Calculated properties

DFT (PBEsol) run on Ti2NbC3 in Pnma finished: V/N = 10.3 Å3/atom
r2SCAN+rVV10 run on K3Au3Sb2 in R-3m, (0001) surface finished: IE (semilocal DFT) = 3.13 eV, semilocal EA = 2.01 eV
G0W0 from r2SCAN, before the exciton run on double perovskite Ca2ScSbO6 finished: one-shot GW bandgap before subtracting the exciton binding energy = 6.68 eV
r2SCAN, against HSE06's band edges run on HfZrO4 in P-4m2, Er_Zr finished: donor depth below Ec = 4.81 eV, acceptor transition level relative to the valence band maximum = 1.15 eV, depth of the defect's deepest level from the nearer band edge = 1.15 eV
r2SCAN+rVV10 run on RbNa2Bi in Pmmn finished: ΔHf = -0.49 eV per atom
r2SCAN meta-GGA run on tetragonal Ruddlesden–Popper Ca3Mn2O7 finished: V/N = 11.0 Å3/atom [measured: Ca3Mn2O7 (Cmcm): volume = 11.21 Å³/atom (diffraction)]
r2SCAN meta-GGA run on ScHf6N8 in Fm-3m, interstitial B finished: B binding energy (one added atom) = -1.42 eV, relaxation volume Ω_rel of an interstitial boron atom = 3.1 Å3, M_tot(host cell + one B atom) − M_tot(host cell) = 0.00 μ_B
r2SCAN meta-GGA run on Ga2SiSe in I-42d, (102) slab finished: γ_surf = 0.78 J m-2
r2SCAN meta-GGA run on TlBO2 in P41 finished: shear modulus G = 14 GPa, Young's modulus = 34 GPa
G0W0 from r2SCAN run on LiAlSi in F-43m finished: theoretical difference between the direct and fundamental G0W0 band gaps without excitonic effects = 1.77 eV
r2SCAN meta-GGA run on AuAs2 in C2/c finished: shear modulus G = 23 GPa, Young's modulus = 61 GPa
HSE06 hybrid DFT run on YInSe3 in R3m finished: theoretical smallest direct gap = 1.51 eV, bandgap calculated with spin–orbit coupling (SOC) = 1.36 eV